Compound; Space group; Case; Method; Remark; Result; measured
Ga3AsSb2; Cm; neutral gallium-site vacancy (next to 1 As and 3 Sb), 30-atom cell, chemical potentials of the pure elements; WC; doubtful: it includes the strain energy of another functional's geometry; defect formation energy 2.50 eV; -
TiSiN2O; Cc; (010) surface, 8.7 Å film; GGA-PBEsol; -; electron affinity 3.39 eV; -
MgGeTi2O6; -; 2D sheet; MACE-MPA-0 (machine-learned potential); -; energy of formation -2.65 eV/atom; -
AuInSn; R-3m; (0001) surface plane, film thickness 15.3 Å; GGA-PBEsol; -; work function 4.18 eV; -
ordered Sn0.5Si0.25Ge0.25; Imm2; -; GGA-PBE; doubtful; elastic Debye temperature 275.0 K; -
PdPt5ZnAl; I212121; -; PET-OMat-S (machine-learned potential); -; bulk modulus 193 GPa; -
NbWMoS6; Cm; -; PBE+D3(BJ); -; volume 17.5 Å³/atom; -
Ga2NP; P3m1; -; GGA-PBEsol; -; density of states within about 0.4 eV of the Fermi level 0.074 states/eV per atom; -
SiO2 (silica); Pna2_1; (010) surface plane, film thickness 10.6 Å; SevenNet-0 (machine-learned potential); -; surface energy 1.88 J/m2; SiO2 (phase not stated): mean surface energy 0.3 J/m²
Hf7ZrCN7; P1; chlorine-for-nitrogen substitution (site 4 of 7), 1/14 substitution; RPBE; -; density of states within about 0.4 eV of the Fermi level 0.249 states/eV per atom; -
PdNiSi; P-62m; (10-10) surface, 5.3 Å film; GGA-PBEsol; -; density of states within about 0.2 eV of the Fermi level 0.398 states/eV per atom; -
Sr2ZrTiO6; I4/m; -; GGA-PBEsol; -; energy of formation -3.33 eV/atom; -
MgCd; -; (110) film, about 8 Å thick, with Ca for the outermost Cd; LDA; -; work function 2.05 eV; -
Li4C2SO5; C2; -; HSE06@PBE; -; theoretical band gap 5.25 eV; -
YNbO4; P2/c; -; GGA-PBEsol; -; hole mass (harmonic mean over directions) 1.721 m_e; -
bismuth-I; -; (0001) surface plane, film thickness 7.8 Å; r²SCAN+D4; doubtful; work function 4.20 eV; Bi (R-3m): work function 4.22 eV (relatively uncertain value, photoemission)
ordered Sn0.5Ge0.5O2; -; (100)-oriented slab, ~10 Å slab cut parallel to the {110} planes of the tetragonal parent structure; PBE+D3(BJ); -; electron affinity 7.06 eV; -
CuAu-I-type PtMn; -; -; GGA-PBE; -; "lattice constant a 2.939 Å; lattice constant c 3.499 Å; density 13.74 g/cm³; mean distance to the nearest neighbour 2.717 Å; mean distance from Pt to its 8 nearest neighbours 2.717 Å"; a = 2.726, c = 3.712 Å (diffraction)
LaNi4Pt; Cmmm; -; GGA-PBEsol; -; volume 14.7 Å³/atom; -
Fe2Co3PtNi2; Fmm2; -; PET-OMat-S (machine-learned potential); -; bulk modulus 121 GPa; -
LiCuPb; P6_3/mmc; (11-20) surface plane, film thickness 4.7 Å; GGA-PBE; -; density of states within about 0.2 eV of the Fermi level 0.561 states/eV per atom; -
MnP-type cobalt monophosphide; -; (100) surface plane, film thickness 5.0 Å; MACE-MPA-0 (machine-learned potential); -; surface energy 2.14 J/m2; -
GaB2AsSb2; P3m1; Si substituting for B (next to 3 As and 1 Sb), 1 in 8; LDA; -; density of states within about 0.4 eV of the Fermi level 0.193 states/eV per atom; -
Mg2H2O3; P-3m1; 2D sheet, thickness 1 layer; r²SCAN+D3(BJ); -; electron affinity 0.60 eV; -
Ta2O5; Cmmm; (010) surface, 6.5 Å film; GGA-PBE; -; electron affinity 3.84 eV; Ta2O5 (phase not stated): electron affinity 3.2 eV
WSTe; Cm; sheet, 1 layer; r²SCAN+D3(BJ)-ATM; doubtful; electron affinity 3.74 eV; -
SnSSe; P3m1; sheet, 3 layers; PBE+D3(BJ); doubtful; ionization energy 5.90 eV; -
ordered CdSe0.4Te0.6; I-4m2; (100) surface plane, film thickness 4.5 Å; PBEsol+D3; -; ionization energy 5.46 eV; -
Fe2TiO5; Cmcm; (001) surface, 15.2 Å film; GGA-PBE; not the ground state; work function 5.03 eV; -
K2TaNbO6; P4mm; -; GGA-PBE; -; "lattice constant a 4.011 Å; lattice constant c 8.220 Å"; -
Zn2SnGeO6; R3; -; MACE-MPA-0 (machine-learned potential); -; volume 11.1 Å³/atom; -
Ti4Al3Si4Ge; C2; -; GGA-PBEsol; -; "density of states within about 0.4 eV of the Fermi level 0.648 states/eV per atom; energy of mixing from TiSiGe and TiAlSi in the Fdd2 structure -11.71 meV/atom"; -